| Formula | Symmetry | Case | Functional | Remark | Volume [Å³/atom] | experimental value |
|---|---|---|---|---|---|---|
| Al2LuYO6 | P-3m1 | +1.2% strain applied along the [0001] axis | r2SCAN meta-GGA | - | 11.6 | - |
| ordered Sn0.5Ge0.5S2 | P2/m | - | PBE+D3(BJ) | - | 20.9 | - |
| VCsBr3 | P6_3/mmc | spin-unpolarized | DFT (PBEsol) | - | 28.5 | VCsBr3 (P63/mmc): volume 31.36 Å³/atom (diffraction) |
| beta-disodium disulfide | P6_3/mmc | -1% strain applied along the [0001] axis | PBE+D4 | - | 21.7 | unstrained NaS (R-3m): volume 26.23 Å³/atom (diffraction) |
| TiSnBa2O6 | P4/mmm | biaxially strained by -1.6% in the (001) plane | r2SCAN meta-GGA | - | 13.1 | - |
| GaIn3NAs3 | Pmm2 | - | r2SCAN meta-GGA | - | 23.3 | - |
| rock-salt chromium(III) nitride | Fm-3m | -2% strain applied along the [111] axis | DFT (PBE) | not the ground state | 8.9 | unstrained CrN (Fm-3m): volume 8.92 Å³/atom (diffraction) |
| AlTaO4 | I41md | - | r2SCAN meta-GGA | - | 10.3 | AlTaO4 (C2/m): volume 11.73 Å³/atom (diffraction) |